Computed values

| formula | symmetry | case | functional | remark | result | expt. |
|---|---|---|---|---|---|---|
| CsCl-type CsBr | Pm-3m | - | SCAN | without LO-TO splitting | highest phonon wavenumber at q = 0 (without LO–TO splitting) 72 cm-1 | highest zone-centre phonon 76.39 cm⁻¹ (measured phonon dispersion) |
| wolframite-type MnMoO4 | P2/c | - | GGA-PBEsol | - | computed smallest direct band-gap energy E_g,dir 0.65 eV | - |
| monoclinic W18O49 | - | - | PBE+U | - | W spin moment 0.78 μ_B | - |
| delta-Er2S3 | - | - | optB86b-vdW | - | average volume per atom 22.8 A^3/atom | volume 22.95 Å³/atom (diffraction) |
| calciotantite (CaTa4O11) | - | - | GGA-PBEsol | - | average volume per atom 12.8 A^3/atom | volume 12.84 Å³/atom (diffraction) |
| Be3Mn4Si3O12S | P-43n | - | r²SCANh | - | enthalpy of formation -2.68 eV per atom | - |
| AlAs | - | based on the r2SCAN crystal structure | an optimally tuned hybrid with spin-orbit coupling | - | computed band gap E_g 2.28 eV | band gap 2.2 eV (0 K) |
| hexagonal MnPtGa | P63/mmc | - | LAK | - | average volume per atom 15.8 A^3/atom | volume 15.08 Å³/atom (diffraction) |
| HoPt3 | Pm-3m | - | revPBE+D3 | - | enthalpy of formation -1.03 eV per atom | - |
| inverse spinel CuFe2O4 | Imma | - | r²SCAN+U | - | Cu spin moment 0.70 μ_B; Fe spin moment 3.94 μ_B | - |
| skutterudite EuOs4Sb12 | - | - | r²SCAN+D3 | - | speed of sound for longitudinal waves 4.38 km/s; transverse acoustic velocity 2.41 km/s; Debye temperature 276 K | Debye temperature 304 K (filled skutterudite, single crystal, calorimetric, fitted together with an Einstein mode) |
| antifluorite K2Te | - | - | revPBE | - | a-axis length 8.382 angstrom | a = 8.152 Å (antifluorite) |
| Cs2MgSn3Se8 | P212121 | - | optB88-vdW | - | computed smallest direct band-gap energy E_g,dir 1.03 eV | band gap 1.92 eV (orthorhombic) |
| cubic NiO | - | - | r²SCAN+rVV10 | - | crystal cohesive energy 5.09 eV per atom | cohesive energy 915 kJ/mol (heats of formation) |
| scheelite CaWO4 | - | - | r²SCAN+rVV10 | without LO-TO splitting | highest phonon wavenumber at q = 0 (without LO–TO splitting) 927 cm-1 | highest zone-centre phonon 912 cm⁻¹ (scheelite, single crystal, Raman, Ag mode) |
| cubic Cs2NaFeCl6 | - | - | HSE06+D3 | - | computed smallest direct band-gap energy E_g,dir 3.15 eV | optical gap 2.1 eV (roughly, at room temperature, by optical absorption and photoluminescence, on a single crystal) |
| CsCdAuS2 | Cmme | - | GGA-PBE | - | enthalpy of formation -0.74 eV per atom | - |
| HoMnO3 | P63cm | - | r²SCAN+D3 | - | second-order elastic constant C33 352 GPa; second-order elastic constant C44 104 GPa; second-order elastic constant C66 59.1 GPa | - |
| tetragonal TbPO4 | - | - | rVV10 | - | enthalpy of formation -3.15 eV per atom | formation enthalpy -1969 kJ/mol (powder, 298.15 K, oxide-melt solution calorimetry) |
| LaSbS2Br2 | P21/c | - | BLYP | it relaxed far from the starting structure | enthalpy of formation -1.37 eV per atom | - |
| inverse spinel NiFe2O4 | Imma | - | r²SCAN0 | - | computed smallest direct band-gap energy E_g,dir 4.65 eV | - |
| CaTe2O5 | P21/c | - | r²SCANh | - | computed smallest direct band-gap energy E_g,dir 4.77 eV | - |
| CrOCl | Pmmn | - | r²SCAN+rVV10 | - | enthalpy of formation -2.06 eV per atom | formation enthalpy -566.47 kJ/mol (298 K) |
| KAg2SbS3 | P-1 | based on the r2SCAN crystal structure | G0W0 from HSE06 | - | computed band gap E_g 3.05 eV | - |
| ZnO | - | - | revPBE | - | speed of sound for longitudinal waves 5.73 km/s; transverse acoustic velocity 2.79 km/s; Debye temperature 400 K | longitudinal speed of sound 6.4 km/s (zincite), transverse speed of sound 2.86 km/s (298 K), Debye temperature 416 K |
| YAg | Pm-3m | - | LDA | - | enthalpy of formation -0.37 eV per atom | formation enthalpy -53.6 kJ/mol |
| chalcopyrite CdSiP2 | - | - | PBE+D3 | - | a-axis length 5.663 angstrom; c-axis length 10.425 angstrom | a = 5.679, c = 10.431 Å (chalcopyrite, 298 K) |
| CaFe2O4-type SrIn2O4 | - | - | HSE06+D3 | - | computed smallest direct band-gap energy E_g,dir 3.74 eV | band gap 3.6 eV (tunnel structure) |
| wolframite-type MgMoO4 | - | - | HSE06+D3 | of the electrons alone, at long wavelengths | refractive index (RI) 2.05; optical birefringence 0.223 | MgMoO4 (C2/m): refractive index 1.82 (powder, at 589 nm, least principal value, grain immersion in white light) |
| cubic FeS2 | - | - | B3LYP | - | a-axis length 5.546 angstrom | a = 5.417 Å (pyrite) |
| WCl4 | C2/m | - | revPBE | - | W spin moment 0.00 μ_B | - |
| Nb2CAs MAX phase | P63/mmc | - | optB88-vdW | - | speed of sound for longitudinal waves 6.85 km/s; transverse acoustic velocity 3.93 km/s; Debye temperature 530 K | Debye temperature 520 K (211 MAX phase, calorimetric) |